DFT-PBEsol run on InGa₂AlO₆ (R3, rhombohedral), uniaxial [0001] strain of -1.5% finished: strain energy = 2.066 meV per atom, axial stress under uniaxial loading (tensile positive) = -3.884 GPa
DFT-PBEsol run on YSc₂In₂N₅ (R-3m, rhombohedral), uniaxial [1-100] strain of +2% finished: ⟨ε_⊥⟩ = -0.459 %
DFT (LDA) run on Cu₂Cl₃ (R-3c, rhombohedral) finished: formation energy from the elements = -0.64 eV/atom
DFT (LDA) run on HfAg3 (Pm-3m) finished: formation energy from the elements = 0.20 eV/atom
r2SCAN+rVV10 run on MgZnSn₂O₆ (R3, rhombohedral) (remark: without LO-TO splitting) finished: highest phonon wavenumber at q = 0 (without LO–TO splitting) = 642 1/cm
DFT-PBEsol run on Co₃NiGeSi₃ (R3, rhombohedral), +1.5% shear deformation between [11-20] and [1-100] finished: calculated energy band gap = 0.00 eV
HSE06@PBE run on AlB2N3 (C2/m), at 1 GPa finished: calculated energy band gap = 4.37 eV
MACE-MPA-0 (machine-learned potential) run on WTi3Si4 (Pm), at 7.5 GPa finished: atomic volume = 13.8 A^3/atom
GFN1-xTB (tight binding) run on 14H-SiC (P3m1), -0.8% uniaxial strain along [1-100] (remark: doubtful) finished: conduction-band effective mass = 0.62 mₑ; vs experiment: unstrained SiC (alpha, wurtzite, P63mc): electron mass 0.6 m_e (300 K)
LAK run on ThPt2Si2 (I4/mmm), -3.6% biaxial strain in the (100) plane, other dimensions held finished: density of electronic states g(E) within roughly 0.2 eV on either side of the Fermi level = 0.412 states/eV per atom
SevenNet-0 (machine-learned potential) run on TiO₂ (P6₄22, hexagonal), (0001)-plane biaxial strain: -1% finished: atomic volume = 20.0 A^3/atom; vs experiment: unstrained TiO2 (P42/mnm): volume 10.41 Å³/atom (diffraction)
MACE-MPA-0 (machine-learned potential) run on Fe₂CoNi₂ (I4mm, tetragonal) finished: lowest optical phonon frequency at Γ (imaginary shown as negative) = 111.1 1/cm
WC run on Ta₂NbMoP₄ (P3m1, trigonal), (0001) plane strained biaxially by +4.5%, remaining dimensions unchanged finished: density of electronic states g(E) within roughly 0.2 eV on either side of the Fermi level = 0.325 states/eV per atom, strain energy = 74.42 meV per atom, mean biaxial stress (tension positive) = 15.79 GPa
rev-vdW-DF2 run on Y₂Se₃ (Pnma, orthorhombic), (001)-plane biaxial strain: +2% finished: maximum first-shell bond length around yttrium = 3.025 Å, strain perpendicular to the (001) plane = -1.987 %
SevenNet-l3i5 (machine-learned potential) run on TaAl (P4/mmm, tetragonal) (remark: without LO-TO splitting) finished: highest phonon wavenumber at q = 0 (without LO–TO splitting) = 266 1/cm
MACE-MPA-0 (machine-learned potential) run on MgB₂TiO₆ (R-3, rhombohedral) finished: isotropic shear modulus μ (Hill approximation) = 85.51 GPa, VRH-averaged elastic modulus E = 215.2 GPa, elastic modulus C11 = 335.0 GPa, elastic modulus C12 = 102.9 GPa, elastic modulus C13 = 68.53 GPa, elastic modulus C33 = 221.4 GPa
DFT-PBEsol run on InGaAl2N4 (P3m1) finished: conduction-band effective mass = 0.20 mₑ
GW (G0W0 from PBE) run on rhombohedral GeSe (R3m) (remark: doubtful: the step to a band edge, which was taken from another method's bands, may not hold here) finished: calculated energy band gap = 0.21 eV; vs experiment: GeSe (Pnma): band gap 1.2 eV (optical)
DFT-r2SCAN run on Mg₄Se₃S (P-43m, cubic) finished: theoretical density = 3.012 g/cc, average nearest-neighbor distance ⟨d_NN⟩ = 2.507 Å, unit-cell edge length a = 5.866 Å, average distance from the Mg site to its 4 nearest neighbors = 2.541 Å
DFT-PBE run on HfSi₂O₆ (C222, orthorhombic), (100)-plane biaxial strain: -0.8% finished: atomic volume = 17.4 A^3/atom
DFT-r2SCAN run on chalcopyrite CdGeP₂ finished: melting temperature = 1068 K; vs experiment: melting point 1049 K (chalcopyrite)
DFT-r2SCAN run on Cd₂SSe (Cm, monoclinic) finished: unit-cell edge length a = 15.69 Å, b-axis lattice constant = 4.255 Å, c-axis lattice parameter = 7.367 Å, theoretical density = 5.136 g/cc, average nearest-neighbor distance ⟨d_NN⟩ = 2.579 Å, lattice parameter β (conventional cell) = 118.0 deg
DFT-PBEsol run on CaCu₃Sn₄O₁₂ (Im-3, cubic) finished: largest on-site spin moment = 0.565 μ_B
DFT-PBEsol run on Rb₂Pd₃S₄ (Fddd, orthorhombic) finished: formation energy from the elements = -0.77 eV/atom
DFT-PBE run on Ga₃PAs₂ (P3m1, trigonal), +0.75% shear deformation between [0001] and [1-100] finished: hole eff. mass (directional harmonic avg.) = 0.088 mₑ, strain energy = 0.157 meV per atom, shear stress τ = 0.292 GPa
DFT-PBE run on La₃Au (P6₃/mmc, hexagonal) finished: density of electronic states g(E) within roughly 0.2 eV on either side of the Fermi level = 1.222 states/eV per atom
DFT-PBEsol run on Pb6SeTe5 (C2/m), +2.4% biaxial strain in the (100) plane, other dimensions held finished: calculated direct gap E_g,dir = 0.762 eV
revPBE run on α-FeSO₄ (Cmcm, orthorhombic), antiferromagnetic order between adjacent (001) planes (remark: doubtful: it includes the strain energy of another functional's geometry) finished: energy relative to the ferromagnetically initialized state = -10.06 meV per Fe atom
DFT (LDA) run on TiMoS2Te2 (P-6m2), +1% biaxial strain in the (0001) plane finished: density of electronic states g(E) within roughly 0.2 eV on either side of the Fermi level = 0.688 states/eV per atom, strain energy = 1.402 meV per atom, mean biaxial stress (tension positive) = 1.014 GPa
SevenNet-l3i5 (machine-learned potential) run on InAlCdO₄ (R3m, rhombohedral) finished: formation energy from the elements = -1.88 eV/atom
DFT-r2SCAN run on SrPbTi2O6 (P4/mmm), -3% uniaxial strain along [001], other dimensions held (remark: doubtful) finished: hole eff. mass (directional harmonic avg.) = 1.669 mₑ
DFT-HSE06 run on KLaZrO₄ (P4/nmm, tetragonal) finished: calculated direct gap E_g,dir = 5.188 eV